Compound, Symmetry, Case, Functional, Remark, Formation energy from the elements [eV atom⁻¹], expt.
Ag6Ni2RhAu3, Cmmm, -, DFT (LDA), doubtful: it includes the strain energy of another functional's geometry, 0.2, -
potassium hexafluoroplatinate(V) (KPtF6), R-3, -, SevenNet-0 (machine-learned potential), -, -1.7, -
Cd2ZnWO6, P21/c, -, hybrid DFT (HSE06), -, -1.6, -
InAl5N3As3, Cm, -, DFT (r2SCAN), -, -0.6, -
Y6GaSn2, P-62m, -, DFT (r2SCAN), -, -0.6, -
MgIrZn2, I4/mmm, -, MACE-MPA-0 (machine-learned potential), -, -0.3, -
Zr4C2SbS, P-6m2, -, DFT (r2SCAN), -, -1.3, -
germanium(IV) selenide (GeSe2), P3121, -, DFT-PBEsol, -, -0.1, "GeSe2 (P21/c): formation enthalpy = -102 kJ/mol, or -0.353 eV per atom (by combustion calorimetry in fluorine)"
Mg2Y4MnCrB2, I4/mmm, -, DFT-PBEsol, -, 0.0, -
Ag3Zn3Al, P63/m, -, hybrid DFT (HSE06), doubtful: it includes the strain energy of another functional's geometry, -0.1, -
In7GaSe5S3, Pm, "2D sheet, 1 layer thick", PBEsol+D3(BJ), doubtful: it includes the strain energy of another functional's geometry, -0.4, -
InGa7Sb8, Fmm2, -, vdW-DF3-opt2, -, -0.1, -